Simulation summary

[PBEsol] Mn5CoNi in R3m, +2% biaxial strain in the (0001) plane, other dimensions held: D(E) averaged from about 0.2 eV below to about 0.2 eV above EF = 1.508 states/eV per atom, E_strain = 17.55 meV atom⁻¹, average in-plane stress (σxx + σyy)/2 (tensile > 0) = 12.87 GPa
[rSCAN] CoPd2 in I4/mmm: D(E) averaged from about 0.2 eV below to about 0.2 eV above EF = 0.718 states/eV per atom, Fermi velocity averaged over the Fermi surface = 4.585 10⁵ m/s, spin polarization near the Fermi level = -59.77 %, maximum site-projected spin moment = 2.207 μB
[r²SCAN] FeTi2Si2 in P4/mbm, +1% biaxial strain in the (100) plane: D(E) averaged from about 0.2 eV below to about 0.2 eV above EF = 0.430 states/eV per atom, spin polarization near the Fermi level = -18.94 %, maximum site-projected spin moment = 2.291 μB
[PBEsol] BaEr2CoO5 in Immm: D(E) averaged from about 0.2 eV below to about 0.2 eV above EF = 1.163 states/eV per atom, spin polarization near the Fermi level = -93.21 %, maximum site-projected spin moment = 2.754 μB
[SOGGA11] Zr2Co2Cu in C2/c: D(E) averaged from about 0.2 eV below to about 0.2 eV above EF = 1.009 states/eV per atom
[LDA+SOC] L21 NbCo2Al: D(E) averaged from about 0.2 eV below to about 0.2 eV above EF = 0.753 states/eV per atom, maximum site-projected spin moment = 0.829 μB, magnitude of the largest atomic orbital magnetic moment = 0.031 μB [experimental value: ordered moment = 0.67 μB (for Co)]
[LAK] W8Pt in I4/mmm, at 8 GPa: D(E) averaged from about 0.2 eV below to about 0.2 eV above EF = 0.676 states/eV per atom
[AM05] Ca2Ni2O5 in P4/mmm, +3.6% biaxial strain in the (110) plane, other dimensions held: D(E) averaged from about 0.2 eV below to about 0.2 eV above EF = 0.715 states/eV per atom
[PBEsol] Ta5Mn4Ir in P4/mmm, +2.4% uniaxial strain along [110], other dimensions held: D(E) averaged from about 0.2 eV below to about 0.2 eV above EF = 0.673 states/eV per atom, E_strain = 9.220 meV atom⁻¹, stress along the uniaxial loading direction (positive for tension) = 8.288 GPa
[PBEsol] Ti4AsSb2Bi in P2/m, on the lattice of Sc4AsSb2Bi: D(E) averaged from about 0.2 eV below to about 0.2 eV above EF = 0.850 states/eV per atom
[rev-vdW-DF2] PtWTe4 in R-3m: D(E) averaged from about 0.2 eV below to about 0.2 eV above EF = 0.474 states/eV per atom
[r²SCAN] Cu3Si in Fm-3m: D(E) averaged from about 0.2 eV below to about 0.2 eV above EF = 0.214 states/eV per atom, Fermi velocity averaged over the Fermi surface = 11.36 10⁵ m/s, c11 = 160.2 GPa, c12 = 163.2 GPa, c44 = 101.6 GPa
[r²SCAN] CmSe2 in P4/nmm: D(E) averaged from about 0.2 eV below to about 0.2 eV above EF = 0.152 states/eV per atom, spin polarization near the Fermi level = 3.59 %, maximum site-projected spin moment = 6.543 μB
[v2-sregTM] WNi5Al4 in P4/mmm, -1.5% biaxial strain in the (001) plane: D(E) averaged from about 0.2 eV below to about 0.2 eV above EF = 0.585 states/eV per atom
[LDA] CrRh3 in Pm-3m, +2% biaxial strain in the (001) plane: D(E) averaged from about 0.2 eV below to about 0.2 eV above EF = 0.935 states/eV per atom, Fermi velocity averaged over the Fermi surface = 4.789 10⁵ m/s, spin polarization near the Fermi level = 39.36 %, maximum site-projected spin moment = 1.430 μB, MCA energy (positive for easy-axis anisotropy) = -0.008 meV atom⁻¹, uniaxial magnetocrystalline anisotropy constant Ku (positive for easy axis) = -0.102 MJ/m³
[PBEsol+SOC] TaIr7 in Fm-3m: D(E) averaged from about 0.2 eV below to about 0.2 eV above EF = 0.809 states/eV per atom
[AM05] IrBi2 in C2/m: D(E) averaged from about 0.2 eV below to about 0.2 eV above EF = 0.515 states/eV per atom
[TPSS] ScCo3B2 in P6/mmm: D(E) averaged from about 0.2 eV below to about 0.2 eV above EF = 0.514 states/eV per atom
[r²SCAN] SrAlGe in P-6m2: D(E) averaged from about 0.2 eV below to about 0.2 eV above EF = 0.389 states/eV per atom, Fermi velocity averaged over the Fermi surface = 6.173 10⁵ m/s
[PBEsol] Sr2TaO4 in I4/mmm, -1.5% uniaxial strain along [100]: D(E) averaged from about 0.2 eV below to about 0.2 eV above EF = 0.353 states/eV per atom, E_strain = 3.155 meV atom⁻¹, stress along the uniaxial loading direction (positive for tension) = -4.242 GPa
[BEEF-vdW] ScHf2TiC4 in P2/m: D(E) averaged from about 0.2 eV below to about 0.2 eV above EF = 0.289 states/eV per atom
[PBEsol] Pd7Ni3 in C2/m: D(E) averaged from about 0.2 eV below to about 0.2 eV above EF = 1.674 states/eV per atom, spin polarization near the Fermi level = -59.01 %, maximum site-projected spin moment = 0.830 μB
[PBEsol] ZrMnGaC in P-6m2, on the lattice of TiMnGaC: D(E) averaged from about 0.2 eV below to about 0.2 eV above EF = 0.590 states/eV per atom, spin polarization near the Fermi level = -20.66 %, maximum site-projected spin moment = 1.043 μB, MCA energy (positive for easy-axis anisotropy) = -0.045 meV atom⁻¹, uniaxial magnetocrystalline anisotropy constant Ku (positive for easy axis) = -0.603 MJ/m³, orbital magnetic moment of the most magnetic element = 0.000 μB
[LAK] Ru2NiAl4 in R-3m: D(E) averaged from about 0.2 eV below to about 0.2 eV above EF = 0.335 states/eV per atom